Task: estimate the GW (G0W0 from r2SCAN) result for RhTaO4 in P2/c.
Answer: calculated smallest direct gap 2.027 eV

Task: estimate the HSE12 result for a (100) slab of ordered PbSe0.5Te0.5 in Pmmn (13.3 Å film).
Answer: calculated smallest direct gap 1.280 eV
In experiments on bulk PbSe0.5Te0.5 (alloy, Fm-3m), the band gap is 0.3 eV (300 K, optical gap).

Task: estimate the HSE06 result for a (110) slab of CsTiSeS2 in P-1 (10.3 Å film).
Answer: calculated smallest direct gap 1.087 eV

Task: estimate the r2SCAN result for the (100) surface of Mg5Se4Te in I-4m2 (4.3 Å film).
Answer: calculated smallest direct gap 2.971 eV